Formula; Symmetry; Theory; Mean atomic volume [A^3/atom]; experiment
Na3AmF6; P21/c; DFT-r2SCAN; 14.7; -
tetragonal ZrRh2Si2; I4/mmm; DFT-r2SCAN; 15.2; -
tetragonal NdPtSi; I4_1md; DFT-r2SCAN; 21.3; -
tetragonal C20H20CuF6N4P; I-4; r2SCAN+rVV10; 9.7; -
Np2O(PO4)2; Cmce; r2SCAN+U; 15.6; -
monoclinic Ni2GeSe3; Cc; DFT-r2SCAN; 20.3; -
tetragonal Er2Ni2In; P4/mbm; DFT-r2SCAN; 19.1; -
rhombohedral CsCuBe2F8; R-3; DFT-r2SCAN; 14.3; -
monoclinic Pd8PTe2; C2/m; DFT-r2SCAN; 16.5; -
ScIrZn; P-62m; DFT-r2SCAN; 16.4; -
orthorhombic Y12Ni5Ga; Immm; DFT-r2SCAN; 24.4; -
trigonal Rb2PbF6; P-3m1; DFT-r2SCAN; 17.5; -
monoclinic Cs2Sb4S7; P2_1/c; r2SCAN+rVV10; 30.2; -
tetragonal SrCuF4; I4_1/a; DFT-r2SCAN; 14.3; SrCuF4 (I4/mcm): volume 14.16 Å³/atom (diffraction)
orthorhombic Ca4As3; Pbam; r2SCAN+rVV10; 25.5; volume 25.64 Å³/atom (150 K, diffraction)
orthorhombic ScZnSi; Pnma; DFT-r2SCAN; 16.5; -
cubic Ba4Pt; Pm-3m; DFT-r2SCAN; 51.9; -
trigonal NaMg2CoH8; P-3m1; DFT-r2SCAN; 9.9; -
Sr3Mg2Zn7; R-3m; DFT-r2SCAN; 21.7; -
tetragonal RhPd3Cu2; P4/mmm; DFT-r2SCAN; 13.7; -
rhombohedral Rb2PbHgCl6; R-3; r2SCAN+rVV10; 30.7; -
hexagonal Sc4Ni2Al; P6_3/mmc; DFT-r2SCAN; 18.2; -
Hf5CoRu4; P4/mmm; DFT-r2SCAN; 16.7; -
orthorhombic Mg5PdAg6; Immm; DFT-r2SCAN; 17.5; -